DFT results

At the SevenNet-l3i5 (machine-learned potential) level, rock-salt InN (Fm-3m, no. 225) shows a Voigt–Reuss–Hill shear modulus of 84.31 GPa, an isotropic Young's modulus in the Voigt–Reuss–Hill (VRH) scheme of 213.8 GPa, an elastic stiffness coefficient c11 of 252.4 GPa, an elastic stiffness coefficient c12 of 104.2 GPa and an elastic stiffness coefficient c44 of 91.89 GPa.
At the SevenNet-0 (machine-learned potential) level, Mg5O6Zn (C2/m, no. 12) (under biaxial strain of -1% in the (001) plane) shows a cell volume per atom of 9.6 Å3/atom.
At the PBE level, B2FeNi (Amm2, no. 38) ((001) biaxial strain, ε_∥ = +2.4%, ε_⊥ = 0) shows a nearest-neighbor distance averaged over all atoms of 1.979 Å, a shortest Fe–neighbor distance in the first coordination shell of 2.125 Å and a longest Fe bond length in the first coordination shell of 2.205 Å.
According to LDA, Cl8Li6Mn (Fm-3m, no. 225) has a highest spin moment of any atom of 4.319 μB.
At the GW (G0W0 from PBE) level, NbO4Y (Cmmm, no. 65) (P = 2.5 GPa) shows a theoretical smallest valence-to-conduction band gap at the same k-point of 3.686 eV. When NbO4Y (monoclinic fergusonite, C2/c) at ambient pressure is measured, the band gap is 4.55 eV (powder, UV-vis diffuse reflectance).
At the PBE level, hcp Cd (P6_3/mmc, no. 194) (under biaxial strain of -2% in the (0001) plane) (remark: without LO-TO splitting) shows a maximum zone-center phonon frequency (no LO-TO splitting) of 93 cm⁻¹.
At the r2SCAN+D3(BJ)-ATM level, rutile VO2 (P42/mnm) shows a bulk elastic modulus of 243 GPa. In the lab, VO2 (monoclinic M1, P21/c) shows a bulk modulus of 194 GPa (single crystal, 300 K, single-crystal XRD equation of state).
According to PW91, AlO2Se2V (Cmmm, no. 65) has a total magnetic moment per atom of 0.23 μB per atom.
According to PBEsol, anti-CdCl2-type Cs2O ((0001) biaxial strain, ε_∥ = -3.6%, ε_⊥ = 0) (remark: without LO-TO splitting) has a maximum zone-center phonon frequency (no LO-TO splitting) of 313 cm⁻¹.
According to PBE, NbVCN (Pmm2) (on the lattice of TaNbCN) has a nearest-neighbor distance averaged over all atoms of 2.246 Å and a mean bond length between the V site and its 6 nearest neighbours of 2.239 Å.
At the LDA level, Al2LaO12Y5 (Cm, no. 8) ([001], [010] shear strain component = +2.25%) (remark: doubtful) shows a harmonic mean of the directional hole effective masses of 1.899 m₀.
According to HSE06@PBE, Ba3Nb2O9Sr (P6_3/mmc, no. 194) (P = 2 GPa) has a theoretical E_g of 5.24 eV.
At the r2SCAN level, an isolated sheet of SSn (remark: doubtful: it relaxed to a cell whose proportions differ from the given one's by over 8%; without LO-TO splitting) shows a maximum zone-center phonon frequency (no LO-TO splitting) of 315 cm⁻¹.
At the HSE06@PBE level, SnSi5C6 (P3m1) (-3% uniaxial strain along [11-20]) shows a theoretical smallest valence-to-conduction band gap at the same k-point of 3.177 eV.
According to r2SCAN+rVV10, L12 FeNi3 has a total magnetic moment per atom of 1.31 μB per atom. In the lab, it shows a saturation moment per atom of 1.183 μB (magnetic induction).
At the PBEsol level, Mg6O7Zn (R-3m, no. 166) (+2% [11-20] uniaxial strain) shows an electron band mass of 0.41 m₀.
According to PBE+D3(BJ), Ga2In2SSe3 (P3m1, no. 156) has a lattice parameter along the a axis of 3.857 Å, a unit-cell edge length c of 16.27 Å, a theoretical density of 5.055 g cm⁻³, a nearest-neighbor distance averaged over all atoms of 2.539 Å, a shortest S–neighbor distance in the first coordination shell of 2.528 Å and a longest S bond length in the first coordination shell of 2.528 Å.
At the PET-OMAD-S (machine-learned potential) level, Nb3Ge (Pm-3m) (remark: doubtful: the cell is unstable against strain in DFT) shows an elastic stiffness coefficient c11 of 131.7 GPa, an elastic stiffness coefficient c12 of 174.1 GPa and an elastic stiffness coefficient c44 of 91.86 GPa.
According to HSE06@PBE, ordered AlSe0.25S0.75 (Pm, no. 6) has a theoretical E_g of 2.50 eV.
According to PET-OMAD-S (machine-learned potential), O6Si2Zr (C222, no. 21) has a cell volume per atom of 17.1 Å3/atom.
At the PBE level, AlK8LiP4 (C2/m, no. 12) (under biaxial strain of +1% in the (010) plane) (remark: doubtful: the gap is so narrow that the bands may be crossed or inverted) shows a theoretical smallest valence-to-conduction band gap at the same k-point of 0.024 eV.
At the PET-OMat-S (machine-learned potential) level, CHf3N4V2 (R-3m, no. 166) shows a ΔH_f of -1.37 eV per atom.
According to LAK, PdPtSn8 (C222, no. 21) has a cell volume per atom of 26.1 Å3/atom.
According to r2SCAN, LiS2Sb (P3m1, no. 156) has an electron band mass of 0.88 m₀.
At the LDA level, O3RbTa (Amm2, no. 38) shows a ΔH_f of -2.95 eV per atom.
At the PBEsol level, ordered Hf0.75Zr0.25Se2 (P-42m, no. 111) shows an electron band mass of 0.31 m₀.
At the PET-OMat-S (machine-learned potential) level, BiMg2N4Ta (I-4m2, no. 119) shows a ΔH_f of -0.43 eV per atom.
According to MACE-MPA-0+D3(BJ) (machine-learned potential), AsPSnZn (I2_12_12_1, no. 24) has a lowest q = 0 optical phonon frequency ν_opt (minus sign if imaginary) of 75.05 cm⁻¹.
According to PBEsol+D3(BJ)-ATM, PtSSe3Ti (P3m1, no. 156) has an electronic density of states near the Fermi level (within about 0.2 eV) of 0.310 states/eV per atom.
According to PBE, TiMoN2 (R-3m) has a ΔH_f of -0.92 eV per atom.
According to PBE+D3(BJ), ordered AlAs0.8Sb0.2 (I-4m2, no. 119) (under biaxial strain of -1% in the (001) plane) has a cell volume per atom of 23.8 Å3/atom.
According to PBEsol, CdPb2Sn3Te6 (P4/mmm, no. 123) (+1% [110] uniaxial strain) has an energy relative to the unstrained structure of 0.793 meV/atom and a stress along the uniaxial loading direction (positive for tension) of 1.111 GPa.